We ran r2SCAN on PrMgCu2 in R-3m and found that its volume is 20.2 Å³ per atom.

We ran HSEsol on Li2CaGeSe4 in I-4 and found that its volume is 26.1 Å³ per atom.

When Co3Al4 in R-3m is calculated with r2SCAN, the volume is 12.7 Å³ per atom.

When SbPO2F4 in C2 is calculated with r²SCAN+D4, the volume is 15.2 Å³ per atom.

We ran r²SCAN+rVV10 on Na2Ca3Sb4 in P-1 and found that its volume is 29.6 Å³ per atom.

We ran r2SCAN on K2CoH7 in Imm2 and found that its volume is 13.1 Å³ per atom.

When VNiP in Pnma is calculated with r2SCAN, the volume is 11.5 Å³ per atom.

We ran HSE06+D3 on PdCl2 in Immm and found that its volume is 23.1 Å³ per atom. As measured, PdCl2 (Pnnm) has a volume of 23.33 Å³/atom (diffraction).

When LaTh2PS4 in Pna21 is calculated with r²SCAN+rVV10, the volume is 23.9 Å³ per atom.

We ran r²SCANh on CaCuN in P4/nmm (spin-restricted) and found that its volume is 12.8 Å³ per atom.

We ran r2SCAN on KLi2LaBi2 in P-3m1 and found that its volume is 30.8 Å³ per atom.

When RuSi3C2 in P-4m2 is calculated with r2SCAN, the volume is 11.2 Å³ per atom.

We ran r2SCAN on YbNi2H7 in P6/mmm and found that its volume is 6.8 Å³ per atom.

When schafarzikite-type MnSb2O4 is calculated with r2SCAN, the volume is 16.3 Å³ per atom.

We ran r2SCAN on PbHfF6 in R-3 and found that its volume is 13.7 Å³ per atom.

We ran r²SCAN+rVV10 on NiGa in P213 and found that its volume is 12.1 Å³ per atom. In the lab, NiGa (Pm-3m) shows a volume of 12.09 Å³/atom (diffraction).

We ran PBE on TiNbMo in Fmm2 and found that its volume is 16.9 Å³ per atom.

We ran PBE on Lu2S3 in Pnma and found that its volume is 20.5 Å³ per atom.

When SmMnCoSiC in C2/m is calculated with r2SCAN, the volume is 14.2 Å³ per atom.

We ran r²SCAN+U on K2WReO6 in Fm-3m and found that its volume is 12.0 Å³ per atom.

We ran r2SCAN on ZnNiGa2S4 in I-4 and found that its volume is 18.5 Å³ per atom.

We ran r2SCAN on CdCr2SeS3 in Imm2 and found that its volume is 20.2 Å³ per atom.

We ran r2SCAN on KLi2Be3P3 in C2/m and found that its volume is 17.5 Å³ per atom.

When Mn4Co4C in I4/mmm is calculated with r2SCAN, the volume is 11.3 Å³ per atom.

We ran r2SCAN on Cr3RuO6(OH)2 in C2/m and found that its volume is 8.8 Å³ per atom.

We ran PBE on Cs2CeI6 in P4/mnc and found that its volume is 51.3 Å³ per atom.

We ran r2SCAN on InAsS4 in I-4 and found that its volume is 26.4 Å³ per atom.

We ran r²SCAN+U on LiMn2Cl6 in C2/c and found that its volume is 21.0 Å³ per atom.

We ran PBE on PtB in P63/mmc and found that its volume is 11.2 Å³ per atom. In the lab, PtB (P63/mmc) shows a volume of 9.91 Å³/atom (diffraction).

When AgBS2 in I-42d is calculated with HSEsol, the volume is 15.7 Å³ per atom.

We ran r2SCAN on BeSiF6 in Imm2 and found that its volume is 11.3 Å³ per atom.

We ran r2SCAN on RbSc(SeO4)2 in P-3 and found that its volume is 16.5 Å³ per atom.